Simulation summary

[r2SCAN and r2SCAN+rVV10] tetragonal Al2SbAs in #115: refractive index for light polarized perpendicular to the c axis = 3.048, nc = 3.082
[DFT (r2SCAN)] hexagonal Cs2Mo3O9(SeO3) in #173, T = 300 K: lattice component of thermal conductivity (κl) = 1.1 W/(m K), isotope-pure lattice thermal conductivity (LTC) = 1.1 W/(m K), lattice thermal conductivity at a grain size of 100 nm = 0.98 W/(m K), lattice contribution to the thermal diffusivity = 0.55 mm²/s, heat capacity at constant volume (Cv) = 1.94 MJ/(m³ K), anharmonic phonon linewidth as a percentage of phonon frequency (weighted by heat capacity) = 2.6
[DFT (r2SCAN)] monoclinic Ta3O6N in #8 (remark: has imaginary modes): largest imaginary phonon frequency = -35 cm^-1, largest phonon frequency in the Brillouin zone = 1041 cm^-1
[r2SCAN + SOC] rhombohedral RbBe2(BO3)F2 in #167, holes: Seebeck coefficient at 300 K and a carrier concentration of 1e+18 cm⁻³ = 716 μV K⁻¹, Seebeck coefficient at 300 K and a carrier concentration of 1e+19 cm⁻³ = 518 μV K⁻¹, Seebeck coefficient at 300 K and a carrier concentration of 1e+20 cm⁻³ = 321 μV K⁻¹, Seebeck coefficient at 300 K and a carrier concentration of 1e+21 cm⁻³ = 133 μV K⁻¹
[HSE06 + SOC] tetragonal Ba3In2O5Cl2 in #139, electron transport: Seebeck coefficient at 900 K and a carrier concentration of 1e+18 cm⁻³ = -508 μV K⁻¹, Seebeck coefficient at 900 K and a carrier concentration of 1e+19 cm⁻³ = -312 μV K⁻¹, Seebeck coefficient at 900 K and a carrier concentration of 1e+20 cm⁻³ = -133 μV K⁻¹
[r2SCAN+rVV10] Cs2Y2PaSe6 in C2/m: per-axis rms displacement of Cs atoms from equilibrium at 298 K = 0.152 Å, per-axis rms displacement of Y atoms from equilibrium at 298 K = 0.103 Å, per-axis rms displacement of Pa atoms from equilibrium at 298 K = 0.096 Å, per-axis rms displacement of Se atoms from equilibrium at 298 K = 0.107 Å
[DFT (r2SCAN)] γ-TaON, T = 600 K: lattice thermal conductivity along the a axis = 3.6 W/(m K), lattice thermal conductivity κl in the b direction = 6.0 W/(m K), lattice thermal conductivity along [001] = 3.5 W/(m K)
[r2SCAN and r2SCAN+rVV10] BaBiCuSe3 in P21/m: clamped-ion dielectric permittivity ε(∞) = 8.73, ionic contribution to the dielectric constant = 18.5, optical refractive index = 2.95, linear birefringence = 0.461, below-bandgap Fresnel reflectance = 0.244, optical polarizability = 28.6 Å³ per formula unit
[DFT (r2SCAN)] columbite TiO2: frequency of the most intense IR-active phonon = 201 cm^-1, integrated IR intensity (strongest peak) = 1576 km/mol, total IR intensity = 6824 km/mol, maximum polar-mode LO frequency ωLO = 850 cm^-1
[DFT (r2SCAN)] monoclinic KLiSi2O5 in #4, T = 600 K: frequency below which phonons contribute 50% of κL = 153 cm^-1, frequency below which phonons contribute 90% of κL = 663 cm^-1
[DFT (r2SCAN)] orthorhombic KPd2F5 in #62, T = 300 K: lattice thermal conductivity along the a axis = 0.63 W/(m K), lattice thermal conductivity κl in the b direction = 1.2 W/(m K), lattice thermal conductivity along [001] = 1.2 W/(m K)
[DFT (r2SCAN)] CaBe13 in Fm-3c: plasma energy ħω_p = 3.1 eV, rms Fermi velocity √⟨v_F²⟩ = 0.58 ×10⁶ m/s, logarithmic average phonon frequency ω_log = 55 meV, λ-weighted rms phonon frequency √⟨ω²⟩ = 61 meV, Eliashberg function moment 2∫ω α²F(ω) dω = 720 meV², phonon energy ħω where cumulative λ(ω) reaches λ/2 = 60 meV
[r2SCAN+rVV10] orthorhombic BaCaMgP2 in #36: vibrational Helmholtz free energy at 50 K = 35 meV per atom, vibrational Helmholtz free energy at 100 K = 32 meV per atom, vibrational Helmholtz free energy at 200 K = 15 meV per atom, vibrational Helmholtz free energy at 298 K = -13 meV per atom, vibrational Helmholtz free energy at 600 K = -139 meV per atom, vibrational Helmholtz free energy at 1000 K = -366 meV per atom
[r2SCAN + SOC] cubic HgCd3Se4 in #215, electron transport (remark: The undoped crystal's own electrons and holes change the coefficient by 10 μV/K or more up to 10¹⁸ per cm³ at 900 K, and the second set's often at heavier doping and lower temperature too. Those values hang on the gap, and on giving electrons and holes the same relaxation time. r2SCAN usually makes a gap too narrow. HSE06 gives these bands a gap of 0.94 eV): peak relaxation-time-normalized power factor at 300 K = 0.93 ×10¹⁰ W/(m K² s), peak relaxation-time-normalized power factor at 600 K = 2.6 ×10¹⁰ W/(m K² s), peak relaxation-time-normalized power factor at 900 K = 4.9 ×10¹⁰ W/(m K² s)
[DFT (r2SCAN)] tetragonal Ba2AgTeO6 in #87: ΔE_hull = 0.0 meV per atom, atomisation energy per atom = 4.51 eV per atom, crystallographic density Dx = 6.82 g cm⁻³, formation enthalpy with spin-orbit coupling = -1.874 eV per atom
[HSE06 + SOC] orthorhombic Mg2InPN4 in #31, holes: peak relaxation-time-normalized power factor at 300 K = 15 ×10¹⁰ W/(m K² s), peak relaxation-time-normalized power factor at 600 K = 26 ×10¹⁰ W/(m K² s), peak relaxation-time-normalized power factor at 900 K = 36 ×10¹⁰ W/(m K² s)
[DFT (r2SCAN)] AuSbO3 in C2/m, at 300 K: frequency below which phonons contribute 50% of κL = 53 cm^-1, frequency below which phonons contribute 90% of κL = 173 cm^-1
[DFT (r2SCAN)] orthorhombic RbNa2BO3 in #59: shortest B–O distance = 1.38 Å, shortest Na–O distance = 2.30 Å, shortest Rb–O distance = 2.86 Å
[r2SCAN+U and HSE06] CoSb2O6 in P-31m: static k value = 10.2
[r2SCAN+U] rhombohedral MoF3 in #167, T = 600 K: lattice thermal conductivity along the a axis = 3.5 W/(m K), lattice thermal conductivity κl in the b direction = 3.5 W/(m K), lattice thermal conductivity along [001] = 6.0 W/(m K)
[DFT (r2SCAN)] Ca3Ni4Si4 in I-43m: TCR at 300 K = 0.39 % per K, ρ(77 K) = 4.4 μΩ·cm, 300 K resistivity of a 8 nm line along the most conductive of the three axes = 49 μΩ·cm, 300 K current-weighted mean free path of conduction electrons = 5.2 nm, Drude momentum relaxation time at 300 K = 13 fs, carrier thermal conductivity at 300 K according to the Wiedemann–Franz law = 20 W/(m K)
[DFT (r2SCAN)] chalcopyrite AgAlS2 in I-42d: mean linear CTE at 300 K = 6.7 10⁻⁶/K, mean CLTE, 300 K to 1000 K = 7.6 10⁻⁶/K, αL (full QHA, 300 K) = 6.9 10⁻⁶/K, mean Gruneisen coefficient γ(300 K) = 0.81, thermal pressure slope αV·KT at 300 K = 1.4 MPa/K, volumetric expansion from zero-point vibrations relative to the static lattice = 0.53 % of volume
[r2SCAN + SOC] monoclinic ScGa7N8 in #8, holes: Seebeck coefficient at 300 K and a carrier concentration of 1e+18 cm⁻³ = 650 μV K⁻¹, Seebeck coefficient at 300 K and a carrier concentration of 1e+19 cm⁻³ = 453 μV K⁻¹, Seebeck coefficient at 300 K and a carrier concentration of 1e+20 cm⁻³ = 264 μV K⁻¹, Seebeck coefficient at 300 K and a carrier concentration of 1e+21 cm⁻³ = 113 μV K⁻¹
[r2SCAN+U] La4Ni3O8 in I4/mmm, at 600 K: lattice component of thermal conductivity (κl) = 2.7 W/(m K), isotope-pure lattice thermal conductivity (LTC) = 2.7 W/(m K), lattice thermal conductivity at a grain size of 100 nm = 2.4 W/(m K), lattice contribution to the thermal diffusivity = 0.95 mm²/s, heat capacity at constant volume (Cv) = 2.86 MJ/(m³ K), anharmonic phonon linewidth as a percentage of phonon frequency (weighted by heat capacity) = 6.8
[DFT (r2SCAN)] triclinic Ba3NbO6 in #1: volume = 17.5 A^3/atom
[DFT (r2SCAN)] Sr3Ga3SbSi2O14 in P321: pressure derivative of the highest mode frequency = 4.2 cm-1/GPa, Gruneisen parameter of the highest phonon mode = 0.47, lowest mode Grüneisen constant from 50 cm-1 upwards = -1.1, modulus of volume elasticity = 110 GPa
[DFT (r2SCAN)] orthorhombic Mg2RhIrO8 in #65, T = 300 K: median group velocity of heat-carrying phonons along the direction of highest thermal conductivity = 3.4 km s⁻¹, median relaxation time τ of the heat carriers in the direction of maximum thermal conductivity = 12 ps
[DFT (r2SCAN)] cubic MgZrRhAl in #216: max. EO coefficient rij = 0.28 pm/V, (n³r)_max = 26.0 pm/V, largest electro-optic n³r normalised to the permittivity along the field = 0.67 pm/V, optical refractive index = 4.517
[DFT (r2SCAN)] cubic YbNi2 in #227: ΔHf = -0.32 eV per atom [expt.: formation enthalpy -96.01 kJ/mol (Knudsen effusion vapour pressures)]
[PBEsol + SOC] W2C in P-31m: SC gap = 1.6 meV, superconducting gap spread = 28 %, London magnetic penetration depth = 61 nm, superconducting coherence length = 28 nm, γ (with electron-phonon mass enhancement) = 7.7 mJ/(K² mol of formula units), total density of states at EF (spin up + spin down) = 0.57 per eV per atom
[DFT (r2SCAN)] rhombohedral Cm6HfO12 in #148, T = 300 K: intragranular κ_lat along the a axis (grain size 100 nm) = 3.2 W/(m K), intragrain lattice thermal conductivity along b for a grain size of 100 nm = 3.2 W/(m K), lattice thermal conductivity along the c axis within a single 100 nm grain = 3.4 W/(m K)
[r2SCAN and r2SCAN+rVV10] tetragonal MgCdTe2 in #115 (remark: signs depend on the cell's orientation): r51^ion = 0.66 pm/V, r13^ion = 0.43 pm/V